First-principles data

zinc blende ZnSe (space group F4̄3m); PBEsol on HSE06 bands with spin–orbit coupling; one-third of the trace of the electron mobility tensor at room temperature: 795.8 cm²/Vs; one-third of the trace of the hole mobility tensor at room temperature: 77.33 cm²/Vs [experiment: electron mobility = 530 cm²/(V s) (zincblende, 298 K), hole mobility = 28 cm²/(V s) (300 K, undoped)]
wurtzite boron nitride, at 6 GPa; PW91; volume per atom: 5.9 A^3/atom [experiment: BN (F-43m) at ambient pressure: volume = 5.91 Å³/atom (diffraction)]
ordered Mg₀.₅Zn₀.₅O (space group P4/mmm), +4.5% shear strain between [001] and [100]; PBE+D3(BJ); strain energy: 6.849 meV atom⁻¹; shear stress: 5.275 GPa
B2 cesium chloride; GW (G0W0@PBE); calculated bandgap energy: 7.88 eV [experiment: band gap = 8.3 eV]
ordered Sn₀.₂₅Si₀.₇₅ (space group P4̄m2); PBE; heat of formation: 0.12 eV per atom
NaTaN₂ (space group R3̄m); PBE (remark: doubtful); hole effective mass (harmonic mean over directions): 0.349 m0
rock salt barium selenide; HSE06@PBE; calculated minimum direct energy gap: 2.957 eV [experiment: smallest direct gap = 3.66 eV (NaCl type, single crystal, 2 K, direct gap at X point)]
TlSe-type thallium indium disulfide; PBEsol; lowest ω_opt(Γ) (< 0 if imaginary): 12.95 1/cm
TaNbAl2 (space group Fm-3m); WC; DOS within ~0.2 eV of EF: 1.026 states/eV per atom; mean Fermi speed: 4.085 10⁵ m/s
beryllium telluride (space group F4̄3m), +0.8% biaxial strain in the (001) plane; HSEsol; calculated bandgap energy: 2.45 eV [experiment: unstrained BeTe (F-43m): band gap = 2.8 eV (indirect)]
TiNbCu₂ (space group Pmmm); PET-OMat-S (machine-learned potential); bulk modulus: 135 GPa
ordered Si₀.₅Sn₀.₅ (space group P6₃mc), +2.25% biaxial strain in the (0001) plane, other dimensions held; PET-OMAD-S (machine-learned potential); strain energy: 11.27 meV atom⁻¹; mean in-plane stress σ∥ (positive = tensile): 2.840 GPa
wurtzite BP (space group P63mc); WC; calculated minimum direct energy gap: 2.723 eV [experiment: BP (F-43m): smallest direct gap = 4.25 eV (film, photo- and electroreflectance)]
Cs2AgSbCl6 double perovskite (space group Fm-3m), at 4 GPa; r²SCAN; hole effective mass (harmonic mean over directions): 0.338 m0
CSi₃ (space group P3m1); PBE; DOS within ~0.2 eV of EF: 0.210 states/eV per atom; mean Fermi speed: 5.106 10⁵ m/s
zinc thioaluminate (space group Fd3̄m); PBEsol; lowest ω_opt(Γ) (< 0 if imaginary): 121.6 1/cm; direction-averaged lattice contribution to the thermal conductivity at room temperature: 12.35 W/(m·K); isotropic average of the lattice thermal conductivity tensor at room temperature in the absence of isotopic disorder: 12.52 W/(m·K)